First-principles data

## YPbPS [P4/mmm], (1 1 0) slab, 8.6 Å film
DFT (PBEsol) results
surface formation energy: 0.56 J/m²

## beta-Si3N4 [P63/m], (0001) surface, 4.4 Å film
r2SCAN meta-GGA results
remark: doubtful: it includes the strain energy of another functional's geometry
surface formation energy: 3.20 J/m²
lab value: Si3N4 (phase not stated): mean surface energy 1.8 J/m² (powder, clean, not oxidised)

## BGSe [Pc], Se-site Sb (site 7 of 7), 1 in 14
DFT (PBEsol) results
remark: doubtful
substitution energy: 1.91 eV

## InGaSe2 [P63mc], sheet, 4 layers
r2SCAN+rVV10 results
remark: doubtful
electron affinity χ: 4.22 eV

## In3AlN4 [Cm]
DFT-LDA results
cell volume per atom: 13.8 Å³/atom

## CdI2-type vanadium ditelluride, two-dimensional (2D) nanosheet, 3 layers
DFT (PBE) results
electron work function: 4.55 eV
lab value: VTe2 (P-3m1): work function 4.7 eV (film, 1 layer, (001) face, 300 K, synchrotron photoemission)

## InGa2N3 [Cm], (010) surface, 5.0 Å film
PBE+D3(BJ) results
valence band maximum below the vacuum level: 4.96 eV

## TlAlF4 [I4/mcm], O substituting for F (1-fold site), 1 in 16
DFT (PBEsol) results
unit-cell parameter a: 5.058 Å
unit-cell edge length c: 12.69 Å
average distance from the dopant atom to the nearest neighboring atom: 1.863 Å
change in cell volume per atom: 0.296 %

## vacancy-ordered double perovskite cesium tellurium iodide
r2SCAN meta-GGA results
cell volume per atom: 46.8 Å³/atom

## rhombohedral tungsten disulfide
PBE+D3(BJ) results
reciprocal of the direction-averaged inverse hole effective mass: 0.619 m_e
lab value: WS2 (single-layer 2H, P63/mmc): hole mass 0.45 m_e (monolayer, doped, 85 K, ARPES)

## ordered BiSbSe1.5Te1.5 [Pm]
r2SCAN+rVV10 results
calculated band-gap energy: 0.00 eV

## W3S4Se2 [Cm], two-dimensional (2D) nanosheet, 1 layer
PET-OMAD-S+D3(BJ) (machine-learned potential) results
cleavage energy Ecl: 0.91 J/m²